Calculated properties

| crystal | symmetry | system | functional | result | observed |
|---|---|---|---|---|---|
| Heusler FeCo2Ge | Fm-3m | - | PBE | mean Fermi velocity 2.905 10⁵ m/s; largest spin moment on one atom 2.818 μB | - |
| WV3Si2Ge2 | #6 | - | r2SCAN | volume 14.1 Å³/atom | - |
| ordered AlP0.25As0.75 | #38 | - | B3LYP | calculated band gap 2.61 eV | - |
| ordered W0.5Mo0.5S0.25Se1.75 | #156 | under biaxial strain of -1.5% in the (0001) plane | GFN1-xTB (tight binding) | calculated smallest direct gap 1.274 eV | - |
| LaYLu2O6 (lanthanum yttrium lutetium oxide) | #6 | uniaxial strain ε = -2% along [100] | PBE | mean electron mass 0.59 m_e | - |
| ordered Ge0.5SiSn0.5C | #44 | uniaxial strain ε = +0.5% along [010] | PBEsol | lattice constant a 3.107 Å; lattice constant b 11.46 Å; lattice constant c 4.975 Å; density 5.090 g/cm³; mean distance to the nearest neighbour 2.045 Å; shortest distance from Ge to its first shell of neighbours 2.461 Å | - |
| Cs2SiF6 | #225 | at p = 10 GPa | CHGNet 0.3.0 (machine-learned potential) | volume 15.3 Å³/atom | Cs2SiF6 (Fm-3m) at ambient pressure: volume = 19.52 Å³/atom (diffraction) |
| NbVO5 (niobium vanadium oxide) | #8 | -3.6% biaxial (001) strain at constant perpendicular cell length | PBE | mean electron mass 1.52 m_e | - |
| NiRu2Zn intermetallic | #123 | - | AM05 | density of states within about 0.2 eV of the Fermi level 1.270 states/eV per atom; mean Fermi velocity 3.150 10⁵ m/s | - |
| LiGaAsCl | I212121 | +2% biaxial strain in the (010) plane, other dimensions held | PBEsol | energy relative to the unstrained cell 3.051 meV/atom; mean in-plane stress, positive in tension 1.128 GPa | - |
| Tl2MnCrF7 | Imma | - | r2SCAN | net moment 0.73 μB/atom | - |
| TiWO5 | Pmn21 | +1.6% biaxial strain in the (001) plane | PBE | hole mass (harmonic mean over directions) 2.263 m_e; energy relative to the unstrained cell 4.324 meV/atom; mean in-plane stress, positive in tension 3.067 GPa | - |